[PBE+D3(BJ)] ZnMg2Cl6 [C2/m, No. 12], +2% biaxial strain in the (100) plane, other dimensions held: static dielectric constant = 6.6
[DFT (PBEsol)] ordered Ba0.5Sr0.5F2 [P4/mmm, No. 123]: static dielectric constant = 7.7
[DFT (PBE)] LiInO2 [I41/amd], -1.2% biaxial strain in the (001) plane: static dielectric constant = 22.4
[DFT (PBE)] Nowotny–Juza MgLiAs: static dielectric constant = 12.9
[DFT (PBEsol)] zinc-blende GaN [F-43m], on the lattice of AlN: static dielectric constant = 9.3 [experimental value: unstrained GaN (zincblende, F-43m): static permittivity = 9.3]
[DFT (PBE)] ordered CsBr0.5I0.5 [P4/mmm, No. 123], -1% biaxial strain in the (001) plane: static dielectric constant = 9.2
[DFT (PBEsol)] ordered Mg0.5Zn0.5O [R3m, No. 160]: static dielectric constant = 7.6
[DFT (PBE)] ordered Ga0.2Al0.8P0.2As0.8 [R3m, No. 160], -1% biaxial strain in the (0001) plane: static dielectric constant = 11.9
[DFT (PBE)] CdZnS2 [P-4m2]: static dielectric constant = 10.0
[DFT (PBEsol)] rock-salt caesium chloride: static dielectric constant = 6.1 [experimental value: CsCl (phase not stated): static permittivity = 7.2 (single crystal, low frequency)]
[DFT (PBE)] ordered Sc1.5Ga0.5YN3 [R3, No. 146]: static dielectric constant = 25.4
[DFT-LDA] anatase-type zirconium(IV) oxide [I41/amd, No. 141], -3% biaxial strain in the (110) plane: static dielectric constant = 15.1 [experimental value: unstrained ZrO2 (phase not stated): static permittivity = 25 (approximate value)]
[PBE+D3(BJ)] SnO2 (tin(IV) oxide) [P63mc, No. 186]: static dielectric constant = 9.0 [experimental value: SnO2 (P42/mnm): static permittivity = 9 (ceramic)]
[DFT (PBEsol)] AlN (aluminium nitride) [F-43m, No. 216]: static dielectric constant = 8.5 [experimental value: AlN (F-43m): static permittivity = 8.07 (film, from the ellipsometric dielectric function)]
[DFT (PBE)] Li4AsH [I41/a, No. 88]: static dielectric constant = 19.8
[DFT (PBEsol)] stannite-type GaZn2CuS4, -0.75% uniaxial strain along [001] (remark: doubtful): static dielectric constant = 9.8
[DFT (PBEsol)] KAsO2 (potassium metaarsenite) [Pbcm, No. 57]: static dielectric constant = 7.3
[DFT (PBEsol)] alpha-quartz SiO2 [P3221], +2% biaxial strain in the (0001) plane: static dielectric constant = 4.6 [experimental value: unstrained SiO2 (quartz, P3121): static permittivity = 4.52]
[r2SCAN meta-GGA] rhombohedral lithium metaniobate [R3c, No. 161], -3% uniaxial strain along [1-100], other dimensions held: static dielectric constant = 32.7 [experimental value: unstrained LiNbO3 (R3c): static permittivity = 28 (single crystal, 298 K, component along modulating field)]
[DFT (PBE)] ZrPtGe [F-43m]: static dielectric constant = 21.4
[DFT (PBEsol)] α-beryllium monoxide, -1.5% uniaxial strain along [0001]: static dielectric constant = 7.0 [experimental value: unstrained BeO (P63mc): static permittivity = 6.6]
[DFT (PBE)] ordered Mg0.5Cd0.5S [R3m, No. 160]: static dielectric constant = 8.2
[DFT (PBE)] rutile magnesium difluoride: static dielectric constant = 5.6 [experimental value: static permittivity = 5.5]
[DFT (PBE)] GeZr2O6 [C2, No. 5]: static dielectric constant = 5.6
[AM05+U] ZnMg2O3 [P-3m1, No. 164]: static dielectric constant = 13.4
[r2SCAN meta-GGA] c-boron nitride, -1.2% uniaxial strain along [110]: static dielectric constant = 6.9 [experimental value: unstrained BN (F-43m): static permittivity = 7.1 (300 K, infrared reflectivity)]
[DFT (PBEsol)] HfSiO4 [Cmmm]: static dielectric constant = 21.8 [experimental value: HfSiO4 (amorphous): static permittivity = 15]
[DFT (PBE)] SiGeO4 [Cmmm]: static dielectric constant = 13.4
[DFT (PBEsol)] NaMgF3 [Pnma]: static dielectric constant = 7.3
[DFT (PBEsol)] delafossite RhCuO2 [R-3m, No. 166] (remark: doubtful): static dielectric constant = 13.4
[PBE+D3] zinc-blende aluminium antimonide: static dielectric constant = 13.2 [experimental value: static permittivity = 11 (zincblende)]
[r2SCAN meta-GGA] ordered AlP0.5As0.5 [P3m1, No. 156]: static dielectric constant = 9.9